DFT results

CdZnSeTe (11-20) (R3m), 6.6 Å film | PBE | mean distance to the nearest neighbour: 2.536 Å | distance between the film's outermost nuclei: 4.715 Å | shortest distance between two atoms: 2.406 Å
La2YScO6 (Cm) | MACE-MPA-0+D3(BJ) (machine-learned potential) | energy of formation: -3.6 eV/atom
Sn2CGe (11-20) (R3m), 5.9 Å film | PET-OMat-S (machine-learned potential) | surface energy: 0.3 J/m2
WMoO6 (Pm) | rVV10 | shear modulus (Hill average): 48.60 GPa | Young's modulus (Hill average): 116.7 GPa
Ti2HfCN2 (Imm2), (010) surface, 8.7 Å film | RPBE | work function: 2.6 eV
ScAlN2 (Cmmm), neutral vacant aluminum site, under +1.6% of biaxial strain in the (110) plane ({100} on the underlying cubic axes), 32-atom cell | PBEsol (remark: doubtful: the moment doesn't fit the electron count, so bands are partly filled on this k-mesh) | calculated widest gap near the Fermi level: 0.608 eV | calculated gap between filled and empty levels: 0.000 eV
zinc-blende GaSb (110) (F-43m), 4.4 Å film | PBE | mean distance to the nearest neighbour: 2.642 Å | distance between the film's outermost nuclei: 2.779 Å | shortest distance between two atoms: 2.642 Å
SrCd2P2, (0001) film, about 15 Å thick (on the ordered crystal's own axes), with Zn for the outermost Cd | HSE06@PBE | calculated smallest direct gap: 1.157 eV
BaCu2As2 (100) (I4/mmm), 4.2 Å film | PET-MAD-S 1.6 (machine-learned potential) | surface energy: 0.8 J/m2
Ge2Si3C3Sn2 (P3m1) | PBE+D3 | density of states within about 0.4 eV of the Fermi level: 0.085 states/eV per atom
chalcopyrite CuInTe2 (110), 6.5 Å film | LDA (remark: doubtful: it includes the strain energy of another functional's geometry) | surface energy: 0.4 J/m2
LiC (Immm), neutral Li interstitial, 32-atom cell, Li-rich | PW91 | defect formation energy: 0.5 eV
GaAl3O6 (R3), neutral vacant aluminum site (site 3 of 3), 40-atom cell, from the pure elements | MACE-MPA-0 (machine-learned potential) | defect formation energy: 11.9 eV
In5AlN6 (P3m1), substitutional oxygen on the nitrogen site (site 6 of 6), 1 in 18 | SevenNet-0 (machine-learned potential) | substitution energy: -2.6 eV
tetragonal WSi2 (I4/mmm), As substituting for Si, 10% As | PBE | density of states within about 0.4 eV of the Fermi level: 0.206 states/eV per atom
SnSiO4 (I41/a) | rigid-ion Morse (force field) | volume: 10 Å³/atom
Cu2SnBi (P-6m2), neutral bismuth-on-tin antisite, 32-atom cell, from the pure elements | PBEsol | defect formation energy: 0.2 eV
ScLa2FeO6 (R-3) | r²SCAN+rVV10 (remark: not the ground state; doubtful) | mean electron mass: 2.11 m_e
Lu2Zn17 (R-3m), Al substituting for Zn (10-fold site), 1 in 34 | r2SCAN | density of states within about 0.4 eV of the Fermi level: 0.199 states/eV per atom
In5GaAs2P4 (P1) | PET-OMat-S (machine-learned potential) | volume: 26 Å³/atom
Zn2Mn3O8 (P63mc), Al substituting for Zn (6-fold site), 1 in 4 | PBE | net spin moment of the cell: 17 μB | largest spin moment on one atom: 2.767 μB
rock-salt PbSe (110) (Fm-3m), 6.6 Å film | RPBE | calculated band gap: 0.0 eV; vs experiment: bulk PbSe (Fm-3m): band gap 0.27 eV (powder, diffuse reflectance)
ZrSnSe4 (P2/m), sheet, 1 layer | PBE+D3(BJ) | energy of formation: -0.7 eV/atom
SrHfCO (R3m), substitutional phosphorus on the oxygen site, 1 in 7 | LDA (remark: doubtful) | net spin moment of the cell: 0.352 μB | largest spin moment on one atom: 0.032 μB